Task: estimate the DFT (r2SCAN) result for MoCuS2 (Pc).
Answer: E_f -0.5 eV/atom

Task: estimate the DFT-PBE result for RhGeS (P21/c).
Answer: E_f -0.5 eV/atom

Q: What does DFT (r2SCAN) give for Sn3Zn5Ni8 (Pm-3m)?
A: The E_f is -0.2 eV/atom.

Q: What does DFT (r2SCAN) give for K3Pt5Ge (Imma)?
A: The magnetic moment per atom is 0.0 Bohr magnetons per atom.

Task: estimate the r2SCAN+rVV10 result for CoHgCs2Cl6 (I4/mmm).
Answer: site magnetic moment (max.) 2.51 μ_B and saturation magnetic polarisation J_s 0.00 T

Q: What does DFT (r2SCAN) give for PbGeF8 (P42/m)?
A: The magnetic moment per atom is 0.0 Bohr magnetons per atom.

Q: What does r2SCAN+D4 give for SiHBr3·H2O (P1)?
A: The E_f is -0.8 eV/atom.

Q: What does G0W0 from r2SCAN give for IrTe2Cl (Pca21) (start: r²SCAN)?
A: The smallest direct quasiparticle gap from G0W0 on top of r2SCAN is 1.90 eV and the E_g,dir − E_g (G0W0 on r2SCAN) is 0.02 eV.

Q: What does r2SCAN+rVV10 give for ScAlN2 (P3m1)?
A: The magnetic moment per atom is 0.0 Bohr magnetons per atom.

Q: What does r2SCAN+U give for double perovskite TaCrCa2O6?
A: The density ρ is 5.92 g/cc and the decomposition energy ΔE_d (compound minus competing phases) is -37 meV/atom.

Q: What does DFT (r2SCAN) give for Fe13Zr6Sb (I4/mcm) (remark: the magnetic order is undecided)?
A: The site magnetic moment (max.) is 2.82 μ_B, the saturation magnetic polarisation J_s is 1.09 T, the absolute spin polarisation at the Fermi level is 8 % and the ferromagnetic stabilization energy relative to the lowest competing magnetic order is 0.0 meV per magnetic atom.

Q: What does DFT (r2SCAN) give for BaSi2S5 (P-421c)?
A: The E_f is -1.2 eV/atom.

Q: What does DFT (r2SCAN) give for Au2GdLiP2 (P-3m1) (remark: the magnetic order is undecided)?
A: The magnetic moment per atom is 1.2 Bohr magnetons per atom.

Task: estimate the r2SCAN+rVV10 result for Au3CsO2 (P-3m1).
Answer: E_f -0.4 eV/atom

Task: estimate the DFT (r2SCAN) result for Au2CsSb (R-3m).
Answer: magnetic moment per atom 0.0 Bohr magnetons per atom

Task: estimate the hybrid DFT (HSE06) result for ErKTe2 (R-3m) (remark: 4f levels left out).
Answer: calculated min. direct gap 3.08 eV

Q: What does DFT (r2SCAN) give for Pd7Gd3P4 (C2/m)?
A: The E_f is -1.0 eV/atom.

Q: What does hybrid DFT (HSE06) give for AlK2RbF6 (Fm-3m)?
A: The calculated band gap E_g is 8.1 eV.

Task: estimate the DFT (r2SCAN) result for Co9CeSi4 (I4/mcm).
Answer: cell volume per atom 12 Å³/atom

Q: What does DFT (r2SCAN) give for MoNbTi (P-3m1)?
A: The density ρ is 7.86 g/cc, the decomposition energy ΔE_d (compound minus competing phases) is 35 meV/atom, the atomization energy per atom is 5.63 eV/atom and the electronic DOS g(E_F) is 1.24 per eV per atom.

Task: estimate the DFT (r2SCAN) result for RhLaAs (I41md).
Answer: cell volume per atom 22 Å³/atom
When RhLaAs (I41md) is measured, the volume is 21.84 Å³/atom (diffraction).

Q: What does DFT (r2SCAN) give for MoKrCl3 (P63/mmc)?
A: The site magnetic moment (max.) is 1.85 μ_B, the saturation magnetic polarisation J_s is 0.00 T and the ferromagnetic stabilization energy relative to the lowest competing magnetic order is -157 meV per magnetic atom.

Q: What does DFT (r2SCAN) give for TiSiO4 (titanium orthosilicate) (Cmcm)?
A: The E_f is -3.0 eV/atom.

Q: What does G0W0 from r2SCAN give for CoCd2O4 (Fddd) (start: r²SCAN)?
A: The G₀W₀(r²SCAN) bandgap is 1.65 eV, the smallest same-spin direct gap from G0W0 on top of r²SCAN is 1.80 eV, the CBM spin splitting (G0W0, r²SCAN starting point) is 0.00 eV and the exchange splitting of the valence band maximum from G₀W₀ on top of r²SCAN is 0.00 eV.